Formula  Symmetry  System  Functional  Computed minimum direct band gap [eV]  measured
Na<sub>3</sub>As (sodium arsenide)  P6<sub>3</sub>/mmc  lattice fixed to that of Na<sub>3</sub>Sb  PBE0  0.963  -
Y<sub>4</sub>AsO<sub>4</sub>Cl  P2/m  uniaxial strain ε = -0.5% along [010]  LDA  1.182  -
In6Se5S  -  sheet, +1% biaxial strain in its plane  PBE0@PBE  2.791  -
Ag<sub>2</sub>BaS<sub>2</sub>  P-3m1  -  rSCAN  1.255  -
SrSnTi2O6  P4/mmm  at 8 GPa  PBEsol  1.528  -
β-gallium selenide  -  1 GPa  HSE06@PBE  1.624  GaSe (P63/mmc) at ambient pressure: smallest direct gap 1.97 eV (powder, diffuse reflectance)
AlNbO<sub>4</sub> (aluminum niobate)  P-4m2  lattice fixed to that of ScNbO<sub>4</sub>  GW (G₀W₀@PBE)  3.034  -
ordered YSc<sub>0.5</sub>In<sub>0.5</sub>N<sub>2</sub>  R3m  (0001)-plane biaxial strain: -3%  vdW-DF-C09  1.153  -
B1 lithium bromide  -  6 GPa  GW (G₀W₀@PBE)  7.930  LiBr (rock salt, Fm-3m) at ambient pressure: band gap 7.6 eV (mostly low-temperature values)
cubic Rb3Bi  Fm-3m  -0.75% uniaxial strain along [111]  HSEsol  0.613  -
Al<sub>2</sub>GaPAs<sub>2</sub>  I-4m2  2 GPa  PBEsol  1.386  -
m-zirconia  -  7.5 GPa  GW (G₀W₀@PBEsol)  5.697  ZrO2 (monoclinic, P21/c) at ambient pressure: smallest direct gap 5.3 eV (electron energy loss spectroscopy)
SnZrSr<sub>2</sub>O<sub>6</sub>  C2/m  -  r2SCAN  4.358  -
2H-copper aluminum oxide  P6<sub>3</sub>/mmc  (0001)-plane biaxial strain: +2%  SCAN  2.892  -
ordered W<sub>0.5</sub>Mo<sub>0.5</sub>S<sub>1.5</sub>Se<sub>0.5</sub>  P3m1  (0001)-plane biaxial strain: +2%  PBE0@PBE  2.393  -
ordered Sn<sub>0.5</sub>Ge<sub>0.5</sub>O  P4/nmm  -  HSE06  1.696  -